Computed values

- TiNbV$_{2}$N$_{4}$ in P4/mmm, +1% (110) biaxial strain: DFT-PBEsol calculated band gap 0.00 eV
- cubic hafnium(IV) nitride in I$\bar{4}$3d, +1.5% (110) biaxial strain: QSGW calculated band gap 2.02 eV; vs experimental value: unstrained Hf3N4 (I-43d): band gap = 1.8 eV (at an unstated temperature, by x-ray absorption and emission)
- CrPd$_{6}$Zn in P4/mmm, spin spiral, turn angle 120°: DFT-PBEsol calculated band gap 0.00 eV
- Fe3Se in Cmcm: DFT-HSE06 calculated band gap 0.00 eV